Simulation summary

| compound | space group | case | theory | remark | result | experiment |
|---|---|---|---|---|---|---|
| Cd2ZnSSe2 | #8 | (010) slab, 8.4 Å film | DFT-PBE | - | calculated band-gap energy 1.57 eV | - |
| TiTaC2 | #123 | (110) slab, 6.6 Å film | DFT-r2SCAN | - | density of states N(E) averaged over approximately EF ± 0.2 eV 0.284 states/eV per atom | - |
| zincblende CdTe | #216 | (110) slab, 7.0 Å film | PBE0@PBE | - | calculated band-gap energy 2.83 eV | bulk CdTe (β, F-43m): band gap 1.44 eV (300 K) |
| ZrSn2SeS5 | - | sheet | rSCAN | doubtful: it includes the strain energy of another functional's geometry | E_mix (reference: ZrSn2S6 and ZrSn2Se6 sheets of the same type) -5.231 meV atom⁻¹ | - |
| YVSi2S2 | P4mm | - | DFT-r2SCAN | - | density of states N(E) averaged over approximately EF ± 0.4 eV 0.317 states/eV per atom; spin polarization ratio near the Fermi energy 33.36 %; largest atomic spin magnetic moment 1.310 μ_B | - |
| half-Heusler LuPtBi | - | (110) slab, 11.8 Å film | DFT-PBE | - | surface energy per unit area 0.99 J m⁻² | - |
| ordered Ge0.5Sn2.5N4 | #216 | - | LDA (VWN) | - | calculated largest Eg near the Fermi energy 0.392 eV; calculated HOMO-LUMO gap 0.392 eV | - |
| FeCo3 | #47 | - | DFT-PBEsol | - | density of states N(E) averaged over approximately EF ± 0.2 eV 1.002 states/eV per atom; spin polarization ratio near the Fermi energy -55.42 %; largest atomic spin magnetic moment 2.439 μ_B | - |
| ordered In0.5Ga0.25Al0.25N | #156 | (11-20) slab, 8.4 Å film | DFT-PBE | - | EA 4.52 eV | - |
| InTaS2Se2 | #14 | - | DFT-PBEsol | - | lattice parameter a 6.306 Å; lattice constant b 6.344 Å; c lattice constant 6.376 Å; lattice angle β of the conventional cell 95.85 ° | - |
| YInP2 | #166 | - | PET-OMat-S (machine-learned potential) | - | E_form -0.70 eV atom⁻¹ | - |
| α-BeI2 | Ibam | B substituting for Be, 25% B | PBEsol+D3(BJ) | - | calculated largest Eg near the Fermi energy 2.141 eV; calculated HOMO-LUMO gap 0.000 eV | - |
| TiSnS4 | C2/m | sheet, 3 layers | PBE+D3(BJ) | - | cleaving energy 0.43 J m⁻² | - |
| MgCd2S3 | #31 | (100) slab, 8.2 Å film | WC | doubtful: it includes the strain energy of another functional's geometry | surface energy per unit area 0.52 J m⁻² | - |
| rocksalt ScS | - | (110) slab, 7.3 Å film | BLYP | - | density of states N(E) averaged over approximately EF ± 0.2 eV 0.706 states/eV per atom | - |
| In4GaAlN6 | #156 | Ga_i^{0} defect, 36-atom cell, from the pure elements | SevenNet-0 (machine-learned potential) | - | formation energy 2.70 eV | - |
| CdS | #164 | Zn_Cd defect, 1 in 18 | DFT-r2SCAN | doubtful: it includes the strain energy of another functional's geometry | substitution energy E_sub 0.31 eV | - |
| Rb2BrI | P4/mmm | (110) surface, 7.1 Å film | HSE06@PBE | - | valence band maximum below the vacuum level 6.47 eV | - |
| ordered Mg0.5Zn0.5Cl2 | #115 | Au_Mg defect, 1 in 4 | DFT-PBEsol | doubtful: it includes the strain energy of another functional's geometry | substitution energy E_sub 4.95 eV | - |
| ordered Ta0.5Nb0.5Al3 | #12 | - | DFT-r2SCAN | - | density of states N(E) averaged over approximately EF ± 0.4 eV 0.140 states/eV per atom | - |
| NbV2C3 | #71 | - | PET-MAD-S 1.6 (machine-learned potential) | - | E_form -0.59 eV atom⁻¹ | - |
| TiSn3S4Te4 | #160 | - | PBE+rVV10L | doubtful: it includes the strain energy of another functional's geometry | E_form -0.43 eV atom⁻¹ | - |
| Pt2AgCu4Al3 | Cm | (010) surface, 8.4 Å film | DFT-r2SCAN | doubtful: it includes the strain energy of another functional's geometry | surface energy per unit area 1.36 J m⁻² | - |
| NbS2 | P63/mmc | - | PBE+D3(BJ) | - | lattice parameter a 3.304 Å; c lattice constant 11.52 Å; crystal density 4.787 g cm⁻³; mean distance to the closest neighbouring atom 2.466 Å; mean interlayer distance 5.761 Å | a = 3.31, c = 11.89 Å (2H, diffraction), density 4.41 g/cm³ (hexagonal) |
| Ta3N5 | Cmcm | (001) surface, 5.1 Å film | RPBE | doubtful: it includes the strain energy of another functional's geometry | surface energy per unit area 1.60 J m⁻² | - |
| Y4Ge3 | #220 | - | DFT-r2SCAN | - | lattice parameter a 8.845 Å | - |
| LiTi2O4 | #44 | - | r2SCAN+D3(BJ) | doubtful: it includes the strain energy of another functional's geometry | E_form -3.10 eV atom⁻¹ | - |
| Bi4InSbTe9 | #8 | 2D sheet, 2 layers | MACE-MPA-0+D3(BJ) (machine-learned potential) | - | cleaving energy 0.48 J m⁻² | - |
| hcp Rh | P63/mmc | (10-11) surface, 12.3 Å film | optB88-vdW | doubtful: it includes the strain energy of another functional's geometry | surface energy per unit area 2.34 J m⁻² | - |
| Pd | - | film with its surfaces parallel to the (001) planes, about 10 Å thick, with Au for the outermost Pd | DFT-PBEsol | - | density of states N(E) averaged over approximately EF ± 0.2 eV 1.292 states/eV per atom | - |
| FePdSi4 | R-3m | Ag substituting for Pd, 1 in 4 | MACE-MPA-0 (machine-learned potential) | - | substitution energy E_sub 2.19 eV | - |
| YScF6 | Fm-3m | - | DFT (LDA) | doubtful: it includes the strain energy of another functional's geometry | mixing enthalpy with respect to Pm-3m ScF3 and Pm-3m YF3 -4.186 meV atom⁻¹ | - |